Computed values

rock-salt SrTe [Fm-3m], -1.2% biaxial strain in the (110) plane
functional: DFT (PBE)
volume per atom: 37 Å³/atom

Hf2ZrNbN4 [I-4m2]
functional: DFT (r2SCAN)
volume per atom: 12 Å³/atom

tetragonal Pt2Si, at 6 GPa
functional: RPBE
volume per atom: 16 Å³/atom
observed: Pt2Si (I4/mmm) at ambient pressure: volume = 15.49 Å³/atom (diffraction)

ZnO [F-43m], +2.4% uniaxial strain along [110]
functional: PBE+D3(BJ)
volume per atom: 12 Å³/atom
observed: unstrained ZnO (P63mc): volume = 11.90 Å³/atom (298 K, diffraction)

RbLiSe [P4/nmm]
functional: PET-OMAD-S (machine-learned potential)
volume per atom: 26 Å³/atom

rock-salt BaS
functional: PBE+D3(BJ)
volume per atom: 32 Å³/atom
observed: volume = 32.58 Å³/atom (diffraction)

rutile RuO2, ε_[110] = +1%, uniaxial
functional: DFT (r2SCAN)
volume per atom: 10 Å³/atom
observed: unstrained RuO2 (P42/mnm): volume = 10.45 Å³/atom (diffraction)

MoAl2 [P6/mmm]
functional: MACE-MPA-0 (machine-learned potential)
volume per atom: 15 Å³/atom

Li4I3Br [Pm-3m]
functional: DFT (LDA)
volume per atom: 23 Å³/atom

GaAlP2 [P3m1], -1% equibiaxial strain in (0001)
functional: PET-OMat-S+D3(BJ) (machine-learned potential)
volume per atom: 20 Å³/atom

Hf2Ge [I4/mcm], +2.4% equibiaxial strain in (001)
functional: PET-OMAD-S (machine-learned potential)
volume per atom: 19 Å³/atom

body-centered cubic Li
functional: MEAM (force field)
volume per atom: 22 Å³/atom
observed: volume = 21.05 Å³/atom (20 K, diffraction)